RhAl3 (Cmcm) | r2SCAN | ρ: 5.286 g/cm3 | average nearest-neighbour interatomic distance: 2.611 Å | a: 7.591 Å | b-axis length: 8.029 Å | lattice parameter c: 3.790 Å | mean Rh-site bond distance (CN = 12): 2.735 Å
SiO2 (I-42d), +3% uniaxial strain along [110], other dimensions held | r²SCAN+D3(BJ) | lowest zone-center optical phonon frequency (negative if imaginary): 135.7 cm-1 | ⟨ε∞⟩: 2.151 | isotropically averaged refractive index n(λ → ∞): 1.467; vs lab value: unstrained SiO2 (amorphous): refractive index = 1.458 (visible); unstrained SiO2 (α-quartz, P3121): electronic permittivity = 2.4
HfSiO4 (I-4m2) | SevenNet-l3i5 (machine-learned potential) | E_f: -3.07 eV atom⁻¹; vs lab value: HfSiO4 (I41/amd): formation enthalpy = -2050 kJ/mol (powder, 298 K, drop solution calorimetry)
Rb2CaMgF6 (Fm-3m), at 1.5 GPa | LDA | average volume per atom: 14.1 Å^3/atom